Calculated properties

[HSE06 hybrid DFT] MoSe3 (space group Amm2): calculated electronic band gap = 0.2 eV
[r2SCAN meta-GGA] Lu2Co15Cu2 (space group C2/m): mean atomic volume = 12 A^3/atom
[r2SCAN+rVV10] BaTiS3 (space group P6_3/mmc): density = 4.13 g/cc, energy relative to competing phases = 18 meV/atom, cohesive energy = 5.24 eV per atom
[the RPA on formation and cohesion (on PBEsol's orbitals)] NaPt4Si4 (space group I422): RPA formation energy = -0.65 eV per atom
[r2SCAN meta-GGA] Co7Al (space group Im-3m): mean atomic volume = 11 A^3/atom
[r2SCAN+rVV10] MnCrSe2Br (space group Pnma): ΔH_f = -1.0 eV per atom
[vdW-DF-cx] CsLiPtSe3 (space group C2/m): calculated electronic band gap = 0.2 eV
[HSE06 hybrid DFT] Li8Sb2O8(O2) (space group Pc): calculated electronic band gap = 3.8 eV
[r2SCAN meta-GGA] Ag6PdCl8 (space group Fm-3m): maximum atomic magnetic moment μ_max = 1.25 Bohr magnetons, saturation magnetization = 0.00 T, energy gain of the FM state over the most stable alternative spin configuration = -5.5 meV per magnetic atom
[r2SCAN meta-GGA] CoFe2Se4 (space group I-4): maximum atomic magnetic moment μ_max = 3.50 Bohr magnetons, saturation magnetization = 0.21 T
[r2SCAN meta-GGA] LiNb3Ir3Ga3 (space group Imm2): magnetic moment = 0.0 μB per atom
[r2SCAN+D4] I3Cl (space group P-1): density = 4.32 g/cc, energy relative to competing phases = 38 meV/atom
[r2SCAN meta-GGA] MnFeN2 (space group P-4m2): density = 5.34 g/cc, energy relative to competing phases = 52 meV/atom, cohesive energy = 4.68 eV per atom, electronic density of states at the Fermi level N(E_F) = 0.36 per eV per atom
[r2SCAN+rVV10] C3H3N3Cl4 (space group C2): mean atomic volume = 16 A^3/atom
[DFT (PBE)] ThSiO4 (space group I4_1/a): density = 7.32 g/cc, energy relative to competing phases = 67 meV/atom, cohesive energy = 7.17 eV per atom [expt.: ThSiO4 (tetragonal, I41/amd): density = 6.7 g/cm³ (298 K)]
[r2SCAN+U] Sr3Fe4O7 (space group Cmmm): calculated E_g^dir = 1.61 eV
[r2SCAN meta-GGA] Hf2GeH (space group I4/mcm): ΔH_f = -0.7 eV per atom
[HSEsol] CuPS3 (space group C222): calculated E_g^dir = 2.46 eV, density = 3.34 g/cc, energy relative to competing phases = 32 meV/atom [expt.: CuPS3 (P42/mnm): band gap = 2.2 eV (298 K, UV-vis diffuse reflectance)]
[DFT (PBE)] Li2MnS2 (space group Ibam): mean atomic volume = 17 A^3/atom
[r2SCAN meta-GGA] CrAlSi (space group P3_212), non-spin-polarized: density = 4.72 g/cc, cohesive energy = 4.05 eV per atom, electronic density of states at the Fermi level N(E_F) = 0.78 per eV per atom
[DFT (PBE)] RbBiF4 (space group P4/mmm): ΔH_f = -2.6 eV per atom
[HSE06 hybrid DFT] Na4ScO2F3 (space group P6_3mc): calculated E_g^dir = 6.09 eV
[r2SCAN+U] Li8Co3RuO12 (space group P3m1): mean atomic volume = 8 A^3/atom
[r2SCAN meta-GGA] Ag2CoF6 (space group Pc): density = 5.01 g/cc, energy relative to competing phases = 32 meV/atom, cohesive energy = 3.41 eV per atom